Computed values

We ran mBJ on chalcopyrite AgGaSe₂ and found that its calculated band-gap energy is 1.38 eV. As measured, it has a band gap of 1.83 eV (direct).
We ran GGA-PBEsol on matlockite-type SmOCl and found that its a-axis lattice constant is 3.918 Å and its unit cell dimension c is 6.708 Å. Measurements on SmOCl (P4/nmm) find a = 3.982, c = 6.721 Å (powder X-ray diffraction).
We ran r²SCAN on a trigonal In₂GaAsSb₂(112̄0) slab (P3m1) (8.8-Å-thick slab) and found that its surface energy γ is 0.46 J/m2.
We ran LDA on P replacing S (next to 1 Mo and 2 W) in monoclinic ordered W₀.₅Mo₀.₅S₀.₅Se₁.₅ (Cm) (1 out of 4) and found that its calculated largest gap near EF is 0.454 eV and its calculated ε(lowest unoccupied) − ε(highest occupied) is 0.000 eV.
When the (101̄0) surface of breithauptite (NiSb) (10.3-Å-thick slab) is calculated with r²SCAN (remark: doubtful: it includes the strain energy of another functional's geometry), the surface energy γ is 0.89 J/m2.
When alpha-Ta2C (P-3m1) is calculated with GGA-PBEsol, the a-axis lattice constant is 3.098 Å, the unit cell dimension c is 4.924 Å, the calculated density is 15.17 g/cm3, the average nearest-neighbor distance is 2.180 Å and the shortest nearest-neighbor distance is 2.180 Å. In the lab, it shows a = 3.091 Å (α, hexagonal) and a density of 15 g/cm³.
We ran vdW-DF-C09 on the (10-10) surface of Ga5AlN6 (P31m) (14.3 Å film) and found that its ionisation energy is 5.99 eV.
We ran GGA-PBEsol on the (11-20) surface of MnFeNi (P3m1) (4.9 Å film) (remark: doubtful) and found that its vacuum work function is 4.56 eV.
We ran GGA-PBE on a B20 CoSi(001) slab (4.4-Å-thick slab) and found that its surface energy γ is 1.87 J/m2.
We ran WC on a C54 TiGe₂(100) slab (Fddd) (5.1-Å-thick slab) (remark: doubtful: it includes the strain energy of another functional's geometry) and found that its surface energy γ is 1.13 J/m2.
We ran PET-OMat-S (machine-learned potential) on trigonal Co₃NiAg₄Cu₈ (P3m1) and found that its polycrystalline shear modulus in the Voigt-Reuss-Hill approximation is 46.07 GPa, its aggregate Young's modulus Y (VRH) is 123.8 GPa, its elastic tensor component C11 is 207.7 GPa, its elastic tensor component C12 is 117.5 GPa, its elastic tensor component C13 is 81.79 GPa and its elastic tensor component C33 is 213.1 GPa.
We ran HSE06 on the (11-20) surface of In2AlAs2Sb (P3m1) (6.5 Å film) and found that its ionisation energy is 5.32 eV.